First-principles data

Co3Al2O8 (R-3m) / r²SCAN / density ρ 4.96 g/cc / energy above the lowest-energy combination of other phases 144 meV per atom / energy of cohesion 5.29 eV/atom / electronic DOS g(EF) 0.25 per eV per atom
B8 barium oxide / r2SCAN+rVV10 / density ρ 6.11 g/cc / energy of cohesion 5.25 eV/atom [experiment: BaO (Fm-3m): cohesive energy 5.04 eV per atom (with the zero-point motion left in, extrapolated to 0 K, from enthalpies of formation and atomisation); BaO (halite type, Fm-3m): density 6.02 g/cm³]